First-principles data

| compound | space group | method | mean hole mass [mₑ] | measured |
|---|---|---|---|---|
| YMo2SbO9 | #15 | r2SCAN+rVV10, averaged at 300 K | 16.09 | - |
| Ca3AlSb3 | #62 | r2SCAN+rVV10, averaged at 300 K | 0.44 | - |
| TlGaTe2 | I4/mcm | r2SCAN, averaged at 300 K, over all directions | 0.59 | hole mass 0.73 m_e (Hall effect analysis) |
| KCdGeAs2 | P-1 | r2SCAN+rVV10, averaged at 300 K | 0.90 | - |
| KIn5S8 | Cm | r2SCAN+rVV10, without spin-orbit coupling, averaged at 300 K, over all directions | 1.09 | - |
| PbTi2O6 | #12 | r2SCAN, without spin-orbit coupling, averaged at 300 K, over all directions | 1.83 | - |
| Au2(SeO3)2(SeO4) | #36 | r2SCAN+rVV10, averaged at 300 K | 3.33 | - |
| BaCdF4 | I41/amd | r2SCAN+rVV10, averaged at 300 K | 4.48 | - |
| Mg(ClO4)2 | P21/c | r2SCAN+rVV10, averaged at 300 K | 5.70 | - |
| ordered Zr0.5Ti0.5S3 | #6 | r2SCAN+rVV10, averaged at 300 K | 0.86 | - |
| ZnIn2Te4 | I-4 | r2SCAN+rVV10, averaged at 300 K | 0.51 | - |
| HgIn2O4 | Fd-3m | r2SCAN, without spin-orbit coupling, averaged at 300 K, over all directions | 3.99 | - |